DFT results

When monoclinic GaAl3P2Sb2 [Cm, monoclinic] is calculated with HSE, the unit-cell edge length a is 13.69 Å, the length of lattice vector b is 4.105 Å, the c-axis lattice parameter is 7.106 Å, the density ρ is 3.851 g/cm³, the nearest-neighbor distance averaged over all atoms is 2.447 Å and the β angle of the conventional unit cell is 99.99 °.
We ran r²SCAN on rhombohedral Ti2GaC (titanium gallium carbide) [R3m, rhombohedral] (+1% strain applied along the [1-100] axis) and found that its unit-cell edge length a is 3.081 Å, its c-axis lattice parameter is 20.15 Å, its density ρ is 5.369 g/cm³, its nearest-neighbor distance averaged over all atoms is 2.285 Å, its minimum first-shell distance around Ti is 2.091 Å and its maximum first-shell bond length around titanium is 2.132 Å.
We ran HSE06+D3 on cubic CS2 [Pa-3, cubic] and found that its unit-cell edge length a is 7.167 Å, its density ρ is 1.374 g/cm³, its nearest-neighbor distance averaged over all atoms is 1.542 Å, its minimum first-shell distance around S is 1.542 Å and its maximum first-shell bond length around sulfur is 1.542 Å. Experiment gives CS2 (phase not stated) a density of 1.5539 g/cm³ (157.5 K).
When GaAl3N2As2 [Cm] (-0.5% biaxial strain in the (010) plane) is calculated with r²SCAN, the unit-cell edge length a is 12.88 Å, the length of lattice vector b is 3.566 Å, the c-axis lattice parameter is 6.106 Å, the density ρ is 4.376 g/cm³, the nearest-neighbor distance averaged over all atoms is 2.072 Å and the minimum first-shell distance around N is 1.967 Å.
We ran HSE on rhombohedral ZnGaAsS [R3m, rhombohedral] and found that its unit-cell edge length a is 3.941 Å, its c-axis lattice parameter is 19.25 Å, its density ρ is 4.658 g/cm³, its nearest-neighbor distance averaged over all atoms is 2.383 Å, its minimum first-shell distance around As is 2.417 Å and its maximum first-shell bond length around arsenic is 2.449 Å.
We ran r²SCAN on Au8Zn2In [C2/m] (remark: doubtful: the k-mesh, or the interpolation on it, may be too coarse) and found that its unit-cell edge length a is 14.78 Å, its length of lattice vector b is 4.056 Å and its c-axis lattice parameter is 6.684 Å.
When trigonal VHf3S4Te4 [P3m1, trigonal] is calculated with r2SCAN+rVV10, the unit-cell edge length a is 3.723 Å, the c-axis lattice parameter is 25.73 Å, the density ρ is 6.587 g/cm³, the minimum first-shell distance around Hf is 2.522 Å and the maximum first-shell bond length around hafnium is 2.566 Å.
We ran r²SCAN on monoclinic Sn2SiGe5C2 [Cm, monoclinic] ((001) in-plane biaxial strain of -1%) and found that its unit-cell edge length a is 12.39 Å, its length of lattice vector b is 3.736 Å, its c-axis lattice parameter is 9.495 Å, its density ρ is 5.601 g/cm³, its nearest-neighbor distance averaged over all atoms is 2.202 Å and its minimum first-shell distance around Sn is 2.240 Å.
We ran HSE06+D3 on triclinic C10H6Se2 [P-1, triclinic] (under 1 GPa) and found that its unit-cell edge length a is 5.608 Å, its length of lattice vector b is 7.616 Å, its c-axis lattice parameter is 9.852 Å, its density ρ is 2.325 g/cm³, its nearest-neighbor distance averaged over all atoms is 1.236 Å and its minimum first-shell distance around Se is 1.867 Å.
When monoclinic Pb2BiTaO6 (lead bismuth tantalum oxide) [C2/m, monoclinic] ((100) in-plane biaxial strain of -2%) is calculated with GGA-PBEsol, the unit-cell edge length a is 10.09 Å, the length of lattice vector b is 5.754 Å, the c-axis lattice parameter is 5.968 Å, the density ρ is 10.30 g/cm³, the nearest-neighbor distance averaged over all atoms is 2.120 Å and the minimum first-shell distance around Pb is 2.490 Å.
We ran r2SCAN+D3(BJ) on orthorhombic Mo2VReS8 (molybdenum vanadium rhenium sulfide) [Imm2, orthorhombic] ((010) in-plane biaxial strain of +2.4%) and found that its unit-cell edge length a is 3.216 Å, its length of lattice vector b is 24.34 Å, its c-axis lattice parameter is 5.581 Å, its density ρ is 5.212 g/cm³, its nearest-neighbor distance averaged over all atoms is 2.390 Å and its minimum first-shell distance around Re is 2.386 Å.
When tetragonal intermetallic Fe4Co3Pt [I4/mmm, tetragonal] is calculated with GGA-PBEsol, the unit-cell edge length a is 3.822 Å, the c-axis lattice parameter is 12.74 Å, the density ρ is 10.62 g/cm³ and the nearest-neighbor distance averaged over all atoms is 2.444 Å.
We ran HSE on orthorhombic BaSr2CaS4 (barium strontium calcium sulfide) [Cmmm, orthorhombic] ((001) in-plane biaxial strain of -3%) and found that its unit-cell edge length a is 8.306 Å, its length of lattice vector b is 11.73 Å, its c-axis lattice parameter is 4.365 Å, its density ρ is 3.754 g/cm³, its nearest-neighbor distance averaged over all atoms is 2.901 Å and its minimum first-shell distance around Ba is 3.052 Å.
When W2S3Se [R3m] (R3m order with 20% unlike pairs) is calculated with r2SCAN+D3(BJ), the unit-cell edge length a is 3.200 Å, the c-axis lattice parameter is 75.39 Å, the density ρ is 8.088 g/cm³ and the nearest-neighbor distance averaged over all atoms is 2.426 Å.
When monoclinic In5Te6 (indium telluride) [C2/m, monoclinic] ((010) in-plane biaxial strain of -4.5%) is calculated with r²SCAN, the unit-cell edge length a is 7.148 Å, the length of lattice vector b is 13.48 Å, the c-axis lattice parameter is 7.168 Å, the density ρ is 6.839 g/cm³, the nearest-neighbor distance averaged over all atoms is 2.936 Å and the minimum first-shell distance around Te is 2.930 Å.
When cubic intermetallic PuRh2 [Fd-3m, cubic] is calculated with GGA-PBEsol, the unit-cell edge length a is 7.410 Å, the density ρ is 14.69 g/cm³ and the nearest-neighbor distance averaged over all atoms is 2.771 Å. In the lab, it shows a = 7.488 Å (diffraction).
We ran r²SCAN on orthorhombic intermetallic MoAg [Pmma, orthorhombic] and found that its unit-cell edge length a is 4.605 Å, its length of lattice vector b is 2.688 Å, its c-axis lattice parameter is 5.251 Å, its density ρ is 10.41 g/cm³, its nearest-neighbor distance averaged over all atoms is 2.677 Å and its smallest separation between any molybdenum atom and another atom is 2.667 Å.
We ran r²SCAN on hexagonal Sc2N (scandium nitride) [P6_3mc, hexagonal] and found that its unit-cell edge length a is 3.233 Å, its c-axis lattice parameter is 10.71 Å, its density ρ is 3.560 g/cm³ and its nearest-neighbor distance averaged over all atoms is 2.225 Å.
We ran r²SCAN on tetragonal NbMoW2Ru4Co8 [I4mm, tetragonal] and found that its unit-cell edge length a is 5.213 Å, its c-axis lattice parameter is 14.58 Å, its density ρ is 12.01 g/cm³, its nearest-neighbor distance averaged over all atoms is 2.538 Å, its minimum first-shell distance around Nb is 2.554 Å and its maximum first-shell bond length around niobium is 2.689 Å.
When HfSnPtSe6 [R3] (at 1 GPa) is calculated with r2SCAN+D3(BJ), the unit-cell edge length a is 6.444 Å, the c-axis lattice parameter is 18.00 Å, the density ρ is 7.435 g/cm³ and the nearest-neighbor distance averaged over all atoms is 2.562 Å.
We ran HSE on wurtz-stannite Cu2ZnSiS4 (-0.75% strain applied along the [001] axis) and found that its unit-cell edge length a is 7.357 Å, its length of lattice vector b is 6.483 Å, its c-axis lattice parameter is 6.106 Å, its density ρ is 3.978 g/cm³, its nearest-neighbor distance averaged over all atoms is 2.199 Å and its minimum first-shell distance around Zn is 2.326 Å. Experimentally, Cu2ZnSiS4 (Pmn21) has a = 7.437, b = 6.4, c = 6.139 Å (single crystal, 296 K, single-crystal X-ray diffraction, on the paper's own axes). Experimentally, unstrained Cu2ZnSiS4 (orthorhombic, Pmn21) has a density of 3.94 g/cm³.
When tetragonal intermetallic MgIrAgIn [P-42m, tetragonal] is calculated with r²SCAN, the unit-cell edge length a is 6.242 Å, the c-axis lattice parameter is 7.007 Å, the density ρ is 10.69 g/cm³ and the nearest-neighbor distance averaged over all atoms is 2.785 Å.
We ran r²SCAN on cubic Ba2TlSbO6 [Fm-3m, cubic] and found that its unit-cell edge length a is 8.424 Å, its density ρ is 7.742 g/cm³ and its nearest-neighbor distance averaged over all atoms is 2.209 Å.
When Ba2Pd4AuSb3 [P-4m2] is calculated with r²SCAN, the unit-cell edge length a is 4.753 Å, the c-axis lattice parameter is 10.61 Å, the density ρ is 8.742 g/cm³ and the nearest-neighbor distance averaged over all atoms is 2.864 Å.
When monoclinic Be2F3I [Cm, monoclinic] (+0.5% strain applied along the [010] axis) is calculated with HSE06+D3, the unit-cell edge length a is 11.62 Å, the length of lattice vector b is 4.652 Å, the c-axis lattice parameter is 4.773 Å, the density ρ is 2.765 g/cm³, the nearest-neighbor distance averaged over all atoms is 1.703 Å and the minimum first-shell distance around Be is 1.548 Å.
We ran GGA-PBEsol on PuIr3B2 [P6/mmm] (+2.4% biaxial strain in the (0001) plane) and found that its unit-cell edge length a is 5.753 Å, its c-axis lattice parameter is 2.845 Å, its density ρ is 17.15 g/cm³, its nearest-neighbor distance averaged over all atoms is 2.297 Å, its minimum first-shell distance around B is 2.187 Å and its maximum first-shell bond length around boron is 2.187 Å.
We ran HSE on trigonal Cs6OS2 [P-3m1, trigonal] (under 0.5 GPa) and found that its unit-cell edge length a is 7.970 Å, its c-axis lattice parameter is 5.923 Å, its density ρ is 4.472 g/cm³, its nearest-neighbor distance averaged over all atoms is 2.979 Å and its avg. NN distance at the S site (12 neighbors) is 3.826 Å.
We ran HSE06+D3 on HgGaCl4 [P-1] and found that its unit-cell edge length a is 6.544 Å, its length of lattice vector b is 6.724 Å, its c-axis lattice parameter is 9.433 Å, its density ρ is 3.880 g/cm³, its nearest-neighbor distance averaged over all atoms is 2.238 Å and its minimum first-shell distance around Hg is 2.502 Å.
We ran r²SCAN on monoclinic intermetallic RuMo3 [P2_1/m, monoclinic] (under 3 GPa) and found that its unit-cell edge length a is 5.415 Å, its length of lattice vector b is 2.735 Å, its c-axis lattice parameter is 8.202 Å, its density ρ is 10.63 g/cm³, its nearest-neighbor distance averaged over all atoms is 2.642 Å and its minimum first-shell distance around Mo is 2.614 Å.
We ran rVV10 on triclinic C5H7N11O6 [P-1, triclinic] (remark: doubtful) and found that its unit-cell edge length a is 6.814 Å. When C5H7N11O6 (P-1) is measured, a = 6.843, b = 7.191, c = 12.012 Å (single crystal, 150 K, single-crystal X-ray diffraction, on the paper's own axes).
We ran r²SCAN on trigonal VTaNbN3 (vanadium tantalum niobium nitride) [P3m1, trigonal] and found that its unit-cell edge length a is 3.054 Å, its c-axis lattice parameter is 7.484 Å, its density ρ is 10.08 g/cm³, its nearest-neighbor distance averaged over all atoms is 2.138 Å, its minimum first-shell distance around N is 2.095 Å and its maximum first-shell bond length around nitrogen is 2.229 Å.
When ramsdellite-type TiO2 ((100) in-plane biaxial strain of -1%) is calculated with HSE, the unit-cell edge length a is 9.507 Å, the length of lattice vector b is 2.924 Å, the c-axis lattice parameter is 4.844 Å, the density ρ is 3.939 g/cm³, the nearest-neighbor distance averaged over all atoms is 1.883 Å and the minimum first-shell distance around O is 1.878 Å. Experimentally, TiO2 (Pnma) has a = 9.459, b = 2.958, c = 4.902 Å (diffraction, on the paper's own axes). Experimentally, unstrained TiO2 (TiO2-R (ramsdellite), Pnma) has a density of 3.87 g/cm³.